compound & space group & case & method & remark & result & experiment \\
\hline
tetragonal LaB$_{5}$C & P4mm, No. 99 & (1 1 0)-oriented surface, thickness t = 14.7 Å & PET-MAD-S 1.6 (machine-learned potential) & - & surface energy 2.1 J/m2 & - \\
trigonal MoWS$_{2}$Se$_{2}$ & P3m1, No. 156 & neutral molybdenum monovacancy (VMo) (next to 3 S and 3 Se), supercell of 36 atoms & PBE+D3(BJ) & - & mean outward shift of the defect site's first shell of neighbours -0.017 Å; largest shift of a host atom 0.128 Å & - \\
GeBi2S2Te2 & R3m & sheet, 1 layer & r2SCAN+rVV10 & doubtful & ionization energy 5.8 eV & - \\
monoclinic hafnium zirconate (HfZrO$_{4}$) & P2$_{1}$/c, No. 14 & (0 0 1)-oriented surface, thickness t = 8.0 Å & PBEsol & - & calculated band gap 3.4 eV & - \\
pyrite palladium diselenide & - & - & LDA & doubtful: it includes the strain energy of another functional's geometry & energy of formation -0.3 eV/atom & - \\
hexagonal Ru$_{3}$Fe & P6$_{3}$/mmc, No. 194 & (0001)-oriented surface, thickness t = 6.2 Å & RPBE & doubtful: it includes the strain energy of another functional's geometry & surface energy 2.4 J/m2 & - \\
tetragonal ZnMgO$_{2}$ & P4/mmm, No. 123 & substitutional indium impurity at the zinc site (InZn), +3% biaxial strain in the (001) plane, 1/8 doping & PBE & - & lattice constant a 3.131 Å; lattice constant c 4.276 Å; mean distance from the doped site to its 6 nearest neighbours 2.221 Å; change in volume per atom 2.256 % & - \\
AlVC2 & P63mc & Pb substituting for Al, 1 in 8 & PBEsol & - & lattice constant a 3.316 Å; lattice constant c 9.921 Å; mean distance from the doped site to its 4 nearest neighbours 2.208 Å; change in volume per atom 2.668 % & - \\
rhombohedral Hf$_{2}$ZrN$_{4}$ & R3m, No. 160 & substitutional oxygen impurity at the nitrogen site (ON) (site 3 of 4), 6.25% O doping & PBEsol & - & calculated widest gap near the Fermi level 0.694 eV; calculated gap between filled and empty levels 0.000 eV & - \\
tetragonal IrCoSi$_{4}$ & P4/mmm, No. 123 & (1 0 1)-oriented surface, thickness t = 6.4 Å & PBE & - & mean distance to the nearest neighbour 2.311 Å; distance between the film's outermost nuclei 4.594 Å; shortest distance between two atoms 2.251 Å & - \\
Ta2Si & I4/mcm & (101) surface, 7.9 Å film & r²SCAN & doubtful: it includes the strain energy of another functional's geometry & surface energy 2.7 J/m2 & - \\
demicheleite-(Br) (bismuth sulfide bromide) & - & - & PET-MAD-S 1.6+D3(BJ) (machine-learned potential) & - & volume 27 Å³/atom & volume 26.00 Å³/atom (diffraction) \\
Si2CGe & R3m & Al substituting for Si (3-fold site), 1 in 14 & revPBE & doubtful: it includes the strain energy of another functional's geometry & substitution energy -1.7 eV & - \\
orthorhombic W$_{2}$Al & Fmmm, No. 69 & - & r²SCAN & - & density of states within about 0.2 eV of the Fermi level 0.493 states/eV per atom; mean Fermi velocity 5.937 10⁵ m/s & - \\
orthorhombic Ni$_{3}$CoSi$_{8}$ & Fmmm, No. 69 & neutral silicon monovacancy (VSi), pure-element reservoirs, 24-atom supercell & PBE & - & defect formation energy 1.4 eV & - \\
tetragonal CoMnSrAs$_{2}$ & I$\bar{4}$m2, No. 119 & substitutional iron impurity at the manganese site (FeMn), 1 out of 5 & vdW-DF & doubtful & density of states within about 0.4 eV of the Fermi level 0.678 states/eV per atom; spin polarisation near the Fermi level -13.85 %; net spin moment of the cell 3.486 μB; largest spin moment on one atom 1.775 μB & - \\
L12 PtNi3 & Pm-3m & (111) surface, 6.3 Å film & PBE & - & density of states within about 0.2 eV of the Fermi level 1.854 states/eV per atom; spin polarisation near the Fermi level -74.34 %; largest spin moment on one atom 0.810 μB & - \\
indium metal (In) & - & film, in (001) orientation,, approx. thickness 9 Å, Al instead of the outermost In & PBEsol & - & mean distance to the nearest neighbour 2.967 Å; height between the outermost atoms 5.381 Å; distance from a replaced site to the nearest atom of the rest of the film 2.967 Å & - \\
hexagonal GaInTe$_{2}$ & P$\bar{6}$m2, No. 187 & neutral indium-on-tellurium antisite (InTe) (next to 3 Ga), pure-element reservoirs, 32-atom supercell & PBE+D3(BJ) & doubtful & defect formation energy 1.8 eV & - \\
rhombohedral MoV$_{3}$O$_{6}$ & R3, No. 146 & - & PBEsol & - & volume 10 Å³/atom & - \\
nantokite (cuprous chloride) & - & (1 1 0)-oriented surface, thickness t = 9.4 Å & PET-OMAD-S (machine-learned potential) & - & surface energy 0.0 J/m2 & - \\
hexagonal PdCu$_{2}$Rh$_{3}$ & P$\bar{6}$2m, No. 189 & - & r2SCAN+rVV10 & doubtful: it includes the strain energy of another functional's geometry & energy of mixing from RhCu and RhPd in the P-6m2 structure -17.37 meV/atom & - \\
Hf$_{4}$SeS$_{3}$Te$_{4}$ & - & free-standing 2D crystal & PET-OMAD-S (machine-learned potential) & - & energy of formation -1.2 eV/atom & - \\
trigonal Al$_{2}$Ti$_{4}$CN & P$\bar{3}$m1, No. 164 & (10$\bar{1}$0)-oriented surface, thickness t = 10.4 Å & PBEsol & - & surface energy 2.8 J/m2 & - \\
trigonal Al$_{5}$GaP$_{6}$ & P3m1, No. 156 & neutral aluminum monovacancy (VAl) (site 5 of 5), pure-element reservoirs, 36-atom supercell & PBE+D3 & doubtful: it includes the strain energy of another functional's geometry & defect formation energy 5.1 eV & - \\
rhombohedral zinc tin nitride (ZnSnN$_{2}$) & R3m, No. 160 & substitutional copper impurity at the zinc site (CuZn), 1 out of 7 & PBEsol & - & lattice constant a 3.374 Å; lattice constant c 16.41 Å; mean distance from the doped site to its 4 nearest neighbours 2.030 Å; change in volume per atom -0.389 % & - \\
orthorhombic GeSi$_{7}$ & Cmm2, No. 35 & (0 1 0)-oriented surface, slab thickness 14.2 Å, H-passivated & LDA & - & ionization energy 4.6 eV & - \\
Sr2MgH6 & P-3m1 & (10-10) surface, 18.7 Å film & PBE0@PBE & - & calculated band gap 3.1 eV & - \\
hcp elemental silver & - & (11$\bar{2}$0)-oriented surface, thickness t = 8.8 Å & rev-vdW-DF2 & doubtful: it includes the strain energy of another functional's geometry & surface energy 1.1 J/m2 & Ag (Fm-3m): mean surface energy 1.14 J/m² \\
trigonal tantalum heminitride (Ta$_{2}$N) & P$\bar{3}$1m, No. 162 & (10$\bar{1}$0)-oriented surface, thickness t = 18.2 Å & PBEsol & - & mean distance to the nearest neighbour 2.113 Å; distance between the film's outermost nuclei 16.69 Å; shortest distance between two atoms 1.997 Å & - \\
Ru2CuAl6 & C2/m & (100) surface, 4.2 Å film & PBEsol & - & calculated band gap 0.0 eV & - \\
rhombohedral Zr$_{3}$C$_{2}$ & R$\bar{3}$c, No. 167 & (0001)-oriented surface, thickness t = 10.7 Å & vdW-DF-C09 & - & work function 3.5 eV & - \\